First-principles data

Crystal  Space group  Case  Method  Remark  Result  experiment
Pt2V2S7Te  P3m1  -  PBE+D3(BJ)  -  density of states within about 0.4 eV of the Fermi level 0.583 states/eV per atom; spin polarisation near the Fermi level -14.37 %; largest spin moment on one atom 0.575 μB  -
tetragonal ruthenium cobalt palladium silicide (RuCoPd2Si8)  P4mm  -3% biaxial strain in the (001) plane  PBEsol  -  density of states within about 0.4 eV of the Fermi level 0.304 states/eV per atom; energy relative to the unstrained cell 9.306 meV/atom; mean in-plane stress, positive in tension -3.414 GPa  -
NiCuSn2  P-3m1  -  PBEsol  -  density of states within about 0.4 eV of the Fermi level 0.395 states/eV per atom  -
rhombohedral yttrium scandium nitride (YSc6N7)  R-3m  -1.5% biaxial strain in the (0001) plane, other dimensions held  PBEsol  -  density of states within about 0.4 eV of the Fermi level 0.046 states/eV per atom; energy relative to the unstrained cell 8.974 meV/atom; mean in-plane stress, positive in tension -8.197 GPa  -
δ-MoN  P63mc  +1.5% biaxial strain in the (0001) plane, other dimensions held  r2SCAN  -  density of states within about 0.4 eV of the Fermi level 0.361 states/eV per atom; energy relative to the unstrained cell 9.957 meV/atom; mean in-plane stress, positive in tension 10.35 GPa  -
Chevrel phase CaMo6S8  -  -0.8% uniaxial strain along [0001]  GFN1-xTB (tight binding)  -  density of states within about 0.4 eV of the Fermi level 0.560 states/eV per atom; energy relative to the unstrained cell 0.609 meV/atom; uniaxial stress, positive in tension -1.299 GPa  -
monoclinic molybdenum carbide (Mo6C5)  C2/m  -0.8% biaxial strain in the (001) plane  PW91  -  density of states within about 0.4 eV of the Fermi level 0.603 states/eV per atom  -
monoclinic NiOs3Sb3As5  Pm  -2% biaxial strain in the (001) plane  rev-vdW-DF2  doubtful  density of states within about 0.4 eV of the Fermi level 0.264 states/eV per atom  -
orthorhombic indium silver oxide (InAgO)  Cmme  -  PBEsol  -  density of states within about 0.4 eV of the Fermi level 0.132 states/eV per atom  -
trigonal ZrSn4Se9Te  P3m1  -  r2SCAN+rVV10  -  density of states within about 0.4 eV of the Fermi level 0.118 states/eV per atom  -
monoclinic intermetallic Mg5AgAuZn5  Pm  -1.5% biaxial strain in the (010) plane, other dimensions held  LAK  doubtful: the average over energy may be far from the value at the Fermi level itself, and can even change the other way  density of states within about 0.4 eV of the Fermi level 0.286 states/eV per atom  -
TiTaC2  P2/m  -  LAK  -  density of states within about 0.4 eV of the Fermi level 0.267 states/eV per atom  -
Mn2Zr Laves phase  -  no spin  LDA  -  density of states within about 0.4 eV of the Fermi level 1.382 states/eV per atom  -
rhombohedral manganese platinum nitride (Mn3PtN)  R-3m  -  r2SCAN  -  density of states within about 0.4 eV of the Fermi level 0.754 states/eV per atom; largest spin moment on one atom 3.168 μB  -
trigonal NbSi5C6  P3m1  +1.6% biaxial strain in the (0001) plane  r2SCAN  -  density of states within about 0.4 eV of the Fermi level 0.176 states/eV per atom; energy relative to the unstrained cell 9.658 meV/atom; mean in-plane stress, positive in tension 8.354 GPa  -
alpha-SnO  P4/nmm  -  vdW-DF-C09  -  density of states within about 0.4 eV of the Fermi level 0.048 states/eV per atom  -
Mo3ReS8  P-6m2  at 1.5 GPa  vdW-DF  -  density of states within about 0.4 eV of the Fermi level 0.254 states/eV per atom  -
cubic manganese oxide (MnO2)  Pa-3  -  PBEsol  -  density of states within about 0.4 eV of the Fermi level 0.333 states/eV per atom; spin polarisation near the Fermi level 21.48 %; largest spin moment on one atom 2.784 μB  MnO2 (rutile, P42/mnm): ordered moment 2.34 μB (for Mn, neutron scattering)
orthorhombic molybdenum boride (Mo5B6)  Cmmm  -  PW91  -  density of states within about 0.4 eV of the Fermi level 0.404 states/eV per atom  -
C14 Laves phase NbFe2  P63/mmc  -  PBE  -  density of states within about 0.4 eV of the Fermi level 1.365 states/eV per atom; spin polarisation near the Fermi level -5.48 %; largest spin moment on one atom 1.397 μB  -
monoclinic Si8C7Ge  Pm  +1% biaxial strain in the (001) plane, other dimensions held  PBE  -  density of states within about 0.4 eV of the Fermi level 0.083 states/eV per atom; energy relative to the unstrained cell 2.738 meV/atom; mean in-plane stress, positive in tension 4.355 GPa  -
orthorhombic hafnium titanium niobium nitride (Hf2TiNbN4)  Cmmm  -  TPSS  -  density of states within about 0.4 eV of the Fermi level 0.397 states/eV per atom  -
monoclinic Hg8SSe3Te4  C2/m  -  PBEsol  -  density of states within about 0.4 eV of the Fermi level 0.458 states/eV per atom  -
monoclinic Nb3Ta3C2N4  Pm  -1.5% biaxial strain in the (010) plane, other dimensions held  PBE  -  density of states within about 0.4 eV of the Fermi level 0.237 states/eV per atom; energy relative to the unstrained cell 11.94 meV/atom; mean in-plane stress, positive in tension -10.93 GPa  -
B2 MnZn  Pm-3m  -  rSCAN  -  density of states within about 0.4 eV of the Fermi level 0.355 states/eV per atom; largest spin moment on one atom 3.942 μB  Mn0.50Zn0.50 (alloy, β1, CsCl type, Pm-3m): ordered moment 3.4 μB (for Mn, canted, total Mn moment, neutron diffraction)
tetragonal cesium indium niobium oxide (CsInNb2O7)  P4/mmm  on the lattice of CsLaNb2O7  PBE  -  density of states within about 0.4 eV of the Fermi level 0.131 states/eV per atom  -
orthorhombic PtSi  Pnma  -  revTPSS  -  density of states within about 0.4 eV of the Fermi level 0.248 states/eV per atom  -
trigonal Ni7Ge2Si2  P3m1  -  PBEsol  -  density of states within about 0.4 eV of the Fermi level 0.512 states/eV per atom  -
ZrNbN2  Pmmn  -  PBE  -  density of states within about 0.4 eV of the Fermi level 0.352 states/eV per atom  -
rhombohedral intermetallic TiNb2Mo3Co7  R3m  -  r2SCAN  -  density of states within about 0.4 eV of the Fermi level 1.017 states/eV per atom; spin polarisation near the Fermi level -16.35 %; largest spin moment on one atom 1.939 μB  -
orthorhombic scandium platinum silicide (Sc2Pt3Si2)  Pbam  +2.25% biaxial strain in the (010) plane, other dimensions held  PBE  -  density of states within about 0.4 eV of the Fermi level 0.276 states/eV per atom; energy relative to the unstrained cell 18.08 meV/atom; mean in-plane stress, positive in tension 7.470 GPa  -
hexagonal Ti2TaC2Si  P-6m2  +1.6% uniaxial strain along [11-20]  LDA  -  density of states within about 0.4 eV of the Fermi level 0.350 states/eV per atom; energy relative to the unstrained cell 2.026 meV/atom; uniaxial stress, positive in tension 4.095 GPa  -